red HgI2: calculated and measured properties

### Transverse speed of sound
| source | value | notes |
|---|---|---|
| r2SCAN+rVV10 | 0.93 km/s | calculated |
| expt. | 0.959 km/s | tetragonal, 293 K, Hill average from single-crystal constants, ultrasonic pulse |

### Volume
| source | value | notes |
|---|---|---|
| r2SCAN+D4 | 41.33 Å³/atom | calculated |
| r2SCAN+D3(BJ) | 40.93 Å³/atom | calculated |
| rVV10 | 41.01 Å³/atom | calculated |
| PBEsol+D3(BJ) | 37.15 Å³/atom | calculated |
| HSE06+D3 | 38.56 Å³/atom | calculated |
| PET-OMAD-S+D3(BJ) (machine-learned potential) | 36.46 Å³/atom | calculated |
| MACE-MPA-0+D3(BJ) (machine-learned potential) | 40.51 Å³/atom | calculated |
| vdW-DF3-opt2 | 40.07 Å³/atom | calculated |
| PBE+D3(BJ) | 40.12 Å³/atom | calculated |
| rev-vdW-DF2 | 40.71 Å³/atom | calculated |
| DFT-LDA | 37.47 Å³/atom | calculated |
| r2SCAN+rVV10 | 40.23 Å³/atom | calculated |
| PET-OMat-S+D3(BJ) (machine-learned potential) | 40.08 Å³/atom | calculated |
| expt. | 39.46 Å³/atom | diffraction |

### Debye temperature
| source | value | notes |
|---|---|---|
| r2SCAN+rVV10 | 91 K | calculated |
| expt. | 94 K | tetragonal, 293 K, from elastic constants, Hill average of single-crystal elastic constants, ultrasonic pulse |

### Band gap
| source | value | notes |
|---|---|---|
| HSE06 hybrid DFT | 2.05 eV | calculated |
| r2SCAN+rVV10 | 1.46 eV | calculated |
| rev-vdW-DF2 | 0.95 eV | calculated |
| DD-RSH-CAM with spin-orbit coupling | 2.36 eV | calculated |
| DFT-LDA | 0.97 eV | calculated |
| GW (G0W0@PBE) | 1.88 eV | calculated |
| GLLB-SC | 2.10 eV | calculated |
| DD-r2SCANH with spin-orbit coupling | 2.14 eV | calculated |
| rVV10 | 0.78 eV | calculated |
| LDA (VWN) | 0.87 eV | calculated |
| HSE06@PBE | 1.94 eV | calculated |
| PBEsol+D3(BJ) | 0.99 eV | calculated |
| vdW-DF3-opt2 | 0.91 eV | calculated |
| r2SCAN+D4 | 1.49 eV | calculated |
| expt. | 2.1 eV | red tetragonal, 300 K |
| expt. | 2.13 eV | tetragonal, 300 K, direct |

### Highest zone-center phonon (calculated without LO-TO splitting)
| source | value | notes |
|---|---|---|
| r2SCAN+rVV10 | 136 cm⁻¹ | calculated |
| PBE+D3(BJ) | 131.2 cm⁻¹ | calculated |
| expt. | 144 cm⁻¹ | red, single crystal, B1g mode; some weaker modes not observed, Raman |

### Poisson's ratio
| source | value | notes |
|---|---|---|
| r2SCAN+rVV10 | 0.34 | calculated |
| DFT-LDA | 0.329 | calculated |
| rev-vdW-DF2 | 0.326 | calculated |
| MACE-MPA-0+D3(BJ) (machine-learned potential) | 0.342 | calculated |
| rVV10 | 0.364 | calculated |
| r2SCAN+D3(BJ) | 0.327 | calculated |
| expt. | 0.328 | tetragonal, 293 K, Hill average of single-crystal elastic constants, ultrasonic pulse |